DFT results

Calculations on SnCSi10 [Pm, monoclinic] with PBE yield a mean atomic volume of 19.4 Å³/atom.

Calculations on a (101) slab of CuO (copper monoxide) [P42/mmc, tetragonal] (10.1-Å-thick slab) with LDA yield a N(E) within ~0.2 eV of EF of 0.620 states/eV per atom.

With PBEsol, we obtain for neutral interstitial O (O_i) in W3GeSi5 [Cm, monoclinic] (27-atom supercell, referenced to the pure elements) (remark: doubtful: it includes the strain energy of another functional's geometry) an E_f of 0.75 eV.

With PBEsol, we obtain for Pb3CdSn2Te3Se3 [Amm2] an average nearest-neighbor distance around Se (CN = 6) of 3.057 Å.

With PBE, we obtain for a (010) film of CoCuSi2 (about 12 Å thick (on the ordered crystal's own axes), with Pd for the outermost Cu) a N(E) within ~0.2 eV of EF of 0.419 states/eV per atom.

Calculations on InGaSe2 [R3m] with PBE+D3(BJ) yield an a-axis lattice constant of 3.894 Å, a lattice constant c of 24.42 Å, a density ρ of 5.320 g/cm3, a mean NN distance of 2.570 Å and a mean interlayer spacing ⟨d⟩ of 8.139 Å.

Calculations on the Ti2CrN3 (010) surface [Immm, orthorhombic] (8.3-Å-thick slab) with PBEsol yield a N(E) within ~0.2 eV of EF of 0.391 states/eV per atom, a spin polarization around the Fermi energy of -20.43 % and a maximum local spin moment of 2.165 μ_B.

Calculations on neutral Sb on the Se site (Sb_Se) (site 2 of 2) in a sheet of BiSb3Te4Se2 (20-atom supercell, referenced to the pure elements) with PET-OMat-S+D3(BJ) (machine-learned potential) yield an E_f of 0.97 eV.

Calculations on a two-dimensional structure of monoclinic indium(II) selenide (1-layer) with PBE+D3(BJ) yield an E_vac − E_CBM of 3.68 eV. In experiments on InSe (layered, R3m), the electron affinity is 4.45 eV (few layers).

With rSCAN, we obtain for a neutral Ni-on-Zr antisite in Zr3Ni3Sb4 [I-43d] (40-atom cell) (remark: doubtful: the moment doesn't fit the electron count, so bands are partly filled on this k-mesh) a M_tot per cell of 0.753 μ_B and a maximum local spin moment of 0.570 μ_B.

Calculations on ScAl2P3 [P-6m2, hexagonal] with PBEsol yield a N(E) within ~0.2 eV of EF of 0.198 states/eV per atom.

With rSCAN, we obtain for a (010) slab of LaYO3 (lanthanum yttriate) [P21/m, monoclinic] (7.5-Å-thick slab) an E_vac − E_CBM of 1.09 eV.

Calculations on Pt6SeS5Te6 [P31m] with rev-vdW-DF2 yield a N(E) within ~0.4 eV of EF of 0.390 states/eV per atom.

Calculations on the (010) surface of TaNbP2 [Imm2] (5.0 Å film) with PBE (remark: doubtful: it includes the strain energy of another functional's geometry) yield an E_surf of 2.78 J/m^2.

With WC, we obtain for the cubic gallium mononitride (110) surface (8.1-Å-thick slab) an E_vac − E_CBM of 4.11 eV. In experiments on GaN (P63mc), the electron affinity is 4.1 eV (n-type).

Calculations on Y3NbO7 [Cmcm, orthorhombic] with SevenNet-0+D3(BJ) (machine-learned potential) yield a mean atomic volume of 13.2 Å³/atom.

With PBE, we obtain for a neutral Ti vacancy (site 2 of 2) in Pb3ZrTi2O9 [P4mm] (30-atom cell) a theoretical largest energy gap near the Fermi level of 0.716 eV and a theoretical electronic gap between occupied and empty levels of 0.361 eV.

With PBEsol, we obtain for a two-dimensional structure of Mo4Se3STe4 an average two-dimensional elastic modulus E2D of 102.7 N/m.

Calculations on Al4N3P [P3m1, trigonal] with PBE+D3(BJ) yield a N(E) within ~0.2 eV of EF of 0.057 states/eV per atom.

With r2SCAN, we obtain for a B-for-Ge substitution (B_Ge) in GeSi2N4 [I-42d, tetragonal] (1-in-4 replacement) (remark: doubtful: it includes the strain energy of another functional's geometry) an energy of substitution of 0.55 eV.

With PBEsol, we obtain for the (10-10) surface of AlCu [R-3m] (4.0 Å film) an E_vac − EF of 4.34 eV.

Calculations on the (11-20) surface of InGaNSb [P3m1] (7.8 Å film) with PBEsol yield a mean NN distance of 2.132 Å, a film thickness measured between the outermost atomic centers of 7.336 Å and a separation of the closest pair of atoms of 1.848 Å.

Calculations on a neutral Hf vacancy in rock-salt HfC [Fm-3m] (32-atom cell, Hf-rich) with PBEsol yield an E_f of 9.49 eV.

Calculations on neutral Si on the Ge site (Si_Ge) (site 3 of 7) in SiGe7 [P3m1, trigonal] (72-atom supercell) with PBEsol yield an average outward breathing displacement of the defect's nearest neighbours of -0.039 Å and a largest displacement of a host atom of 0.042 Å.